[SevenNet-l3i5 (machine-learned potential)] RhNiAl2 [#123] (remark: without LO-TO splitting): highest phonon wavenumber at q = 0 (without LO–TO splitting) = 353 1/cm
[TASK] cadmium aluminum selenide [#66]: theoretical E_g = 1.3 eV; vs lab value: CdAl2Se4 (I-4): band gap = 3.08 eV (13 K, optical energy gap)
[PBEsol] ZnS [P42/mnm]: optical anisotropy Δn (n_e − n_o) = 0.011; vs lab value: ZnS (wurtzite, P63mc): size of the birefringence = 0.004 (single crystal, at 1400 nm)
[HSE06] MgTi2CSn [#123]: density of states N(E) averaged over approximately E_F ± 0.4 eV = 0.490 states/eV per atom
[PBEsol+D3(BJ)] ordered Cs0.2K0.8F [#12]: formation energy per atom = -3.1 eV per atom
[r2SCAN+D3(BJ)] Te3SeO8 [Ama2]: density = 5.179 g cm⁻³, mean nearest-neighbour distance = 1.811 Å, length of lattice vector a = 5.272 Å, length of lattice vector b = 12.04 Å, lattice constant c = 11.91 Å, mean interatomic distance between selenium and its 3 nearest neighbouring atoms = 1.735 Å
[HSE06] rock-salt InN [Fm-3m], +1.5% uniaxial strain along [110]: volume per atom = 13 A^3/atom; vs lab value: unstrained InN (P63mc): volume = 15.39 Å³/atom (diffraction)
[PBEsol] YZn2Ge [#38]: density of states N(E) averaged over approximately E_F ± 0.2 eV = 0.347 states/eV per atom
[optB88-vdW] Ti4IrAu [#123], on the lattice of Ti4IrCu: theoretical E_g = 0.0 eV
[LDA] Ta3Nb3Cd3Ag [#38]: density of states N(E) averaged over approximately E_F ± 0.4 eV = 0.644 states/eV per atom
[PBEsol] ZrAuAl [#187]: Debye temperature from elastic constants = 339.1 K
[HSE06] La2CuOsSi6 [Amm2]: volume per atom = 18 A^3/atom
[PBEsol] TaW2Ru [#12]: compression modulus = 293 GPa
[r2SCAN] Ag2ZnSiS4 [Pc], +1.5% biaxial strain in the (010) plane: volume per atom = 21 A^3/atom
[HSE06] chalcopyrite copper indium disulfide [#122], +1% biaxial strain in the (001) plane: strain perpendicular to the (001) plane = -1.244 %
[r2SCANh] Sr6Ca2N4Se [#160], -0.8% biaxial strain in the (0001) plane: theoretical smallest valence-to-conduction band gap at the same k-point = 0.876 eV
[PBEsol] CaSnSe2 [#166]: single-crystal elastic constant C13 = 40.90 GPa, single-crystal elastic constant C33 = 84.68 GPa, single-crystal elastic constant C44 = 44.10 GPa, ν (Hill average) = 0.263, aggregate compressional wave velocity V_P = 4.318 km s⁻¹, transverse acoustic velocity v_T in polycrystalline form = 2.450 km s⁻¹
[MACE-MPA-0 (machine-learned potential)] nickel cyanamide [#166], -3% biaxial strain in the (0001) plane: volume per atom = 9 A^3/atom; vs lab value: unstrained NiCN2 (P63/mmc): volume = 9.98 Å³/atom (293 K, diffraction)
[PET-OMat-S (machine-learned potential)] caesium lead triiodide [#140] (remark: without LO-TO splitting): highest phonon wavenumber at q = 0 (without LO–TO splitting) = 108 1/cm
[r2SCAN+D3(BJ)-ATM] Nb3Cu2 [#139]: density of states N(E) averaged over approximately E_F ± 0.4 eV = 0.564 states/eV per atom
[LDA] AgCuAl4 [#124]: density of states N(E) averaged over approximately E_F ± 0.4 eV = 0.317 states/eV per atom
[LDA] KCuC2 [#131] (remark: doubtful: it relaxed to a cell whose proportions differ from the given one's by over 8%): lowest zone-center optical phonon frequency (negative if imaginary) = 20.67 1/cm
[r2SCAN] RuIr3 [#65]: length of lattice vector a = 5.414 Å, length of lattice vector b = 7.660 Å, lattice constant c = 2.704 Å, density = 20.07 g cm⁻³, mean nearest-neighbour distance = 2.704 Å
[PBEsol] tungsten(IV) selenide [#136]: volume per atom = 21 A^3/atom; vs lab value: WSe2 (P63/mmc): volume = 20.15 Å³/atom (diffraction)